{"formula": "ScBiSTe2", "case": "2D sheet, in-plane strain: +1%, biaxial", "xc": "DFT-PBE", "theoretical Eg [eV]": 0.9}
{"formula": "TiVCSn", "sg": "P3m1", "case": "in the GaVCSn lattice", "xc": "DFT-PBE", "density of electronic states g(E) within roughly 0.2 eV on either side of the Fermi level [states/eV per atom]": 0.907, "mean magnitude of the group velocity on the Fermi surface [10⁵ m/s]": 1.897}
{"formula": "Sn3TiS8", "case": "2D sheet", "xc": "WC", "VBM depth below vacuum [eV]": 6.5}
{"formula": "BaPbTi2O6", "sg": "Amm2", "case": "+0.8% uniaxial strain along [001]", "xc": "DFT-PBEsol", "volume [A^3/atom]": 13}
{"formula": "lutetium pyrosilicate (Lu2Si2O7)", "sg": "Fd-3m", "xc": "DFT-PBEsol", "volume [A^3/atom]": 10, "experimental value": "Lu2Si2O7 (C2/m): volume 12.51 Å³/atom (293 K, diffraction)"}
{"formula": "ordered Sn0.75Ge0.25O2", "sg": "C2/m", "case": "(001)-plane biaxial strain: +3%, cell clamped out of plane", "xc": "DFT-PBE", "theoretical Eg [eV]": 0.2}
{"formula": "Ga2InPAs2", "sg": "Imm2", "case": "-3% isotropic strain within the (001) plane", "xc": "DFT-PBE", "electron band mass [m₀]": 0.05}
{"formula": "AlBNP", "sg": "P-6m2", "case": "under 4 GPa", "xc": "HSE06@PBE", "theoretical Eg [eV]": 1.2}
{"formula": "Ti2ZrSr3O9", "sg": "P4/mmm", "case": "+3% isotropic strain within the (001) plane", "xc": "DFT-PBE", "remark": "doubtful", "energy relative to the unstrained structure [meV/atom]": 22.70}
{"formula": "NbS2Cl2", "sg": "C2/m", "case": "-0.8% uniaxial strain along [100]", "xc": "DFT (LDA)", "energy relative to the unstrained structure [meV/atom]": 0.277, "uniaxial tensile stress (negative in compression) [GPa]": -0.578}
{"formula": "TiNbCoAl3", "sg": "Amm2", "xc": "DFT-r2SCAN", "density of electronic states g(E) within roughly 0.2 eV on either side of the Fermi level [states/eV per atom]": 0.548, "spin polarization around the Fermi energy [%]": -30.26, "largest atomic spin magnetic moment [μ_B]": 1.553}
{"formula": "lanthanum niobate (LaNbO4)", "sg": "P-4m2", "xc": "DFT-PBE", "E_f [eV/atom]": -2.8}
{"formula": "TiPtS4", "sg": "P2/m", "case": "at 4.5 GPa", "xc": "PBE+rVV10L", "remark": "doubtful: so small a gap may close between the k-points", "theoretical Eg [eV]": 0.1}
{"formula": "ordered Sn0.5Ge0.5F4", "sg": "C2/m", "case": "+2% axial strain in the [010] direction", "xc": "PBE0@PBE", "theoretical minimum direct band gap [eV]": 6.675}
{"formula": "wurtzite MgO", "sg": "P63mc", "case": "+1.5% biaxial strain in the (11-20) plane", "xc": "rigid-ion Morse (force field)", "lowest zone-center optical phonon frequency (negative if imaginary) [cm^-1]": 149.1}
{"formula": "MoTiS5", "sg": "Pmn21", "xc": "DFT-PBEsol", "remark": "doubtful: the cell's symmetry or starting geometry may have kept it from a lower structure", "distance from S to its farthest first-shell neighbor [angstrom]": 2.488}
{"formula": "CuAgIr", "sg": "P3m1", "xc": "RPBE", "remark": "doubtful", "mean magnitude of the group velocity on the Fermi surface [10⁵ m/s]": 3.859}
{"formula": "ordered Na0.5Li0.5S", "sg": "P3m1", "case": "P3m1 configuration, 75% heteroatomic pairs", "xc": "DFT-PBE", "E_f [eV/atom]": -0.9}
{"formula": "Mg2Li", "sg": "P63/mmc", "case": "-1% axial strain in the [0001] direction", "xc": "DFT-PBEsol", "energy relative to the unstrained structure [meV/atom]": 0.596, "uniaxial tensile stress (negative in compression) [GPa]": -0.766}
{"formula": "wurtzite aluminium phosphide", "xc": "DFT-PBEsol", "E_f [eV/atom]": -0.6, "experimental value": "AlP (cubic, F-43m): formation enthalpy -164.4 kJ/mol (298 K)"}
{"formula": "BaHfS3", "sg": "Pm-3m", "xc": "DFT-PBE", "volume [A^3/atom]": 25}
{"formula": "V3HfO8", "sg": "C2/m", "xc": "PET-OMat-S (machine-learned potential)", "volume [A^3/atom]": 11}
{"formula": "Na3As", "sg": "P63/mmc", "xc": "PW91", "lowest zone-center optical phonon frequency (negative if imaginary) [cm^-1]": -48.75}
{"formula": "SnNa4O3", "sg": "Cc", "case": "-1.6% isotropic strain within the (100) plane", "xc": "PBEsol+D3(BJ)", "volume [A^3/atom]": 16}
{"formula": "VCrS4", "sg": "P-6m2", "xc": "PBE+D3(BJ)", "magnetic moment [μ_B/atom]": 0.1}
{"formula": "NbCo3Li2O8", "sg": "R-3m", "case": "-3% axial strain in the [1-100] direction", "xc": "DFT-PBE", "strain averaged over the two transverse directions [%]": 0.914}
{"formula": "ordered Ta0.5Nb0.5W", "sg": "F-43m", "xc": "DFT-PBEsol", "lattice parameter a [angstrom]": 6.411, "crystallographic density Dx [g/cc]": 16.17, "mean nearest-neighbour distance [angstrom]": 2.776, "min. Nb–1NN distance [angstrom]": 2.776, "distance from Nb to its farthest first-shell neighbor [angstrom]": 2.776}
{"formula": "ordered Mg0.75Zn0.25O", "sg": "Pm-3m", "case": "-3% axial strain in the [111] direction", "xc": "HSE06@PBE", "theoretical Eg [eV]": 4.1}
{"formula": "TaVO5", "sg": "P21/m", "xc": "GLLB-SC", "electron band mass [m₀]": 3.38}
{"formula": "In2AgLiSe4", "sg": "I-4", "xc": "DFT-r2SCAN", "remark": "doubtful: it includes the strain energy of another functional's geometry", "E_f [eV/atom]": -0.8}
{"formula": "NaInO", "sg": "P4/mmm", "xc": "PBE+D4", "density of electronic states g(E) within roughly 0.2 eV on either side of the Fermi level [states/eV per atom]": 0.220, "mean magnitude of the group velocity on the Fermi surface [10⁵ m/s]": 5.281}
{"formula": "BiAlMn2", "sg": "Pmn21", "xc": "PET-OMat-S (machine-learned potential)", "B0 [GPa]": 52}